Simulation summary

## InRuNbSc (space group P4mm)
PET-MAD-S 1.6 (machine-learned potential) results
volume: 18.7 Å³/atom

## lead monoxide (space group Pm3̄m)
WC results
volume: 15.7 Å³/atom
experiment: PbO (P4/nmm): volume = 19.83 Å³/atom (295 K, diffraction)

## TaBiSr₂O₆ (space group Amm2)
PBEsol results
volume: 23.1 Å³/atom

## MoW₃Se₄Te₄ (space group Pm), +1.5% isotropic strain within the (001) plane
rev-vdW-DF2 results
volume: 24.4 Å³/atom

## MgSnPb₃Te₅ (space group R3m), under uniaxial strain of -1% in the [112̄0] direction
PET-OMAD-S (machine-learned potential) results
volume: 31.3 Å³/atom

## MgSr₂Cl₆ (space group C2/m)
r²SCAN results
volume: 25.4 Å³/atom

## PtW₈ (space group I4/mmm)
PBEsol results
volume: 15.7 Å³/atom

## RhIrMn₃Te₈ (space group Cm), under 4 GPa
HSEsol results
remark: doubtful: it relaxed to a cell whose proportions differ from the given one's by over 8%
volume: 23.3 Å³/atom

## ReWS₂Te₂ (space group Cm)
BEEF-vdW results
volume: 23.1 Å³/atom

## BaSnCl4 (space group P4/mmm)
SCAN results
volume: 29.9 Å³/atom

## Hf2ZrNbS8 (space group P3m1), +0.8% uniaxial strain along [1-100]
rev-vdW-DF2 results
volume: 21.5 Å³/atom

## C₄H₅N₃O₂ (space group P1), under 4 GPa
HSE06+D3 results
volume: 8.1 Å³/atom
experiment: C4H5N3O2 (P1) at ambient pressure: volume = 9.69 Å³/atom (105 K, diffraction)

## ZnHgBe₂TeSe₃ (space group Cm), +1.6% isotropic strain within the (001) plane
PET-MAD-S 1.6 (machine-learned potential) results
volume: 23.3 Å³/atom

## InPu₂Si (space group P4/mmm)
HSE06 results
remark: not the ground state; doubtful: it relaxed to a cell whose proportions differ from the given one's by over 8%
volume: 24.3 Å³/atom

## Pb3FeNb2O9 (space group P-3m1)
PET-OMat-S (machine-learned potential) results
volume: 14.0 Å³/atom

## Ag₃Co₆Ru (space group P3m1), under uniaxial strain of +1.2% in the [11̄00] direction
PBEsol results
volume: 12.7 Å³/atom